First-principles data

Q: What does DFT (PBE) give for CaMgAg (space group Pnma)?
A: The volume is 25.3 Å^3/atom.

Task: estimate the r2SCAN+rVV10 result for Rb2MoO4 (space group C2/m).
Answer: volume 19.6 Å^3/atom
Experimentally, Rb2MoO4 (C2/m) has a volume of 20.24 Å³/atom (diffraction).

Q: What does r2SCAN meta-GGA give for UN2 (space group I4_1/acd)?
A: The volume is 12.2 Å^3/atom.
In experiments on UN2 (Fm-3m), the volume is 12.48 Å³/atom (diffraction).

Q: What does r2SCAN meta-GGA give for LuMg2Cr3S8 (space group R-3m)?
A: The volume is 19.9 Å^3/atom.

Q: What does r2SCAN+rVV10 give for CsPdF5 (space group P-1) (spin-restricted)?
A: The volume is 16.7 Å^3/atom.

Task: estimate the r2SCAN+U result for MnFeGaO4 (space group Imma).
Answer: volume 10.9 Å^3/atom

Q: What does r2SCAN+rVV10 give for LuYCl6 (space group C2)?
A: The volume is 29.1 Å^3/atom.

Q: What does r2SCAN+rVV10 give for PaTaO5 (space group C2/c)?
A: The volume is 14.1 Å^3/atom.

Task: estimate the r2SCAN meta-GGA result for LuAgSe2 (space group R-3m).
Answer: volume 24.6 Å^3/atom

Q: What does DFT (PBE) give for Tm2Pt2In (space group P4/mbm)?
A: The volume is 21.6 Å^3/atom.

Q: What does r2SCAN meta-GGA give for GaAl3O6 (space group R3)?
A: The volume is 8.8 Å^3/atom.

Task: estimate the DFT (PBE) result for Rb2PbBr6 (space group Fm-3m).
Answer: volume 38.1 Å^3/atom

Task: estimate the r2SCAN+U result for MgMn2O4 (space group I4_1/a).
Answer: volume 10.8 Å^3/atom
Measurements on MgMn2O4 (I41/amd) find a volume of 10.88 Å³/atom (diffraction).

Q: What does r2SCAN+rVV10 give for Ba2PtI2 (space group R-3m)?
A: The volume is 42.0 Å^3/atom.

Task: estimate the r2SCAN meta-GGA result for KNi4Al2As2 (space group I4/mmm).
Answer: volume 16.2 Å^3/atom

Q: What does r2SCAN meta-GGA give for CeIr4PtSi2 (space group Immm)?
A: The volume is 16.0 Å^3/atom.

Q: What does r2SCAN meta-GGA give for MgFe2Cr3O8 (space group R-3m)?
A: The volume is 10.3 Å^3/atom.

Q: What does DFT (PBE) give for BeIn2O4 (space group Fd-3m)?
A: The volume is 11.5 Å^3/atom.

Task: estimate the r2SCAN meta-GGA result for W2InC (space group P6_3/mmc).
Answer: volume 14.6 Å^3/atom

Q: What does r2SCAN+rVV10 give for Li6LaGe2 (space group R-3m) (spin-restricted)?
A: The volume is 21.2 Å^3/atom.

Q: What does r2SCAN meta-GGA give for C54 TiGe2 (space group Fddd)?
A: The volume is 15.8 Å^3/atom.
In the lab, TiGe2 (Fddd) shows a volume of 15.97 Å³/atom (diffraction).

Q: What does r2SCAN meta-GGA give for Rb2CaMnF6 (space group Fm-3m)?
A: The volume is 16.3 Å^3/atom.

Q: What does r2SCAN meta-GGA give for NpOs2 (space group Fd-3m)?
A: The volume is 18.0 Å^3/atom.
Measurements on NpOs2 (Fd-3m) find a volume of 17.78 Å³/atom (diffraction).

Task: estimate the r2SCAN meta-GGA result for La4Mg3MnNi16 (space group P-43m).
Answer: volume 14.7 Å^3/atom